First-principles data

At the MACE-MPA-0 (machine-learned potential) level, hexagonal TaCo (#187) shows a volume of 14.6 Å³ per atom.
According to r²SCANh, rutile magnesium fluoride (#136) has a computed band gap of 9.02 eV. Experimentally, MgF2 (P42/mnm) has a band gap of 12.2 eV.
At the SevenNet-l3i5 (machine-learned potential) level, MoP (P63/mmc) (+3% biaxial strain in the (0001) plane) shows an energy relative to the unstrained cell of 8.107 meV/atom and a mean in-plane stress, positive in tension of 2.942 GPa.
At the LDA level, rhombohedral La₂YAlO₆ (#148) shows a hole mass (harmonic mean over directions) of 1.388 m_e, a shear modulus (Hill average) of 46.93 GPa, a Young's modulus (Hill average) of 128.8 GPa, an elastic constant C11 of 289.0 GPa and an elastic constant C12 of 134.6 GPa.
At the rSCAN level, trigonal RhCo (#156) (+2.4% (0001) biaxial strain) shows a density of states within about 0.2 eV of the Fermi level of 1.124 states/eV per atom, a mean Fermi velocity of 3.195 10⁵ m/s, a spin polarisation near the Fermi level of -23.80 % and a largest spin moment on one atom of 2.068 μB.
According to PBE, rhombohedral InGa₂AlO₆ (#146) has a lattice constant a of 5.132 Å, a lattice constant c of 13.82 Å, a density of 5.961 g/cm³ and a mean distance to the nearest neighbour of 1.956 Å.
At the PBE+D3(BJ) level, tetragonal SnZnO₂ (#99) shows an energy of formation of -1.13 eV per atom.
At the PBE0@PBE level, trigonal Ga₃Al₅As₈ (#156) (+1.2% (112̄0) biaxial strain) shows a computed smallest direct gap of 2.206 eV.
According to PBE, tetragonal Nb₄TiN₅ (#139) has a density of states within about 0.2 eV of the Fermi level of 0.460 states/eV per atom.
At the PBE level, trigonal YBiAl₂O₆ (#164) shows a volume of 12.6 Å³ per atom.
According to r²SCAN, orthorhombic MgNi₂P (#62) (-0.5% uniaxial strain parallel to [001]) has a computed band gap of 0.00 eV.
At the SCAN level, gray antimony (Sb) (+1% (0001) biaxial strain) shows a volume of 30.3 Å³ per atom. Experimentally, unstrained Sb (R-3m) has a volume of 30.20 Å³/atom (diffraction).
According to LDA, CaVAsO6 (Cm) (-0.5% biaxial strain in the (001) plane) has a computed smallest direct gap of 2.119 eV.
According to HSE06, trigonal LuAl₃N₄ (#156) has a computed band gap of 3.98 eV.
According to r²SCAN, rhombohedral rubidium hexafluoroarsenate (#148) has a volume of 15.0 Å³ per atom.
According to PBE, cristobalite-type BPO4 (I-4) has a bulk modulus of 58 GPa. In the lab, BPO4 (I-4) shows a bulk modulus of 56 GPa (powder, high-pressure X-ray diffraction).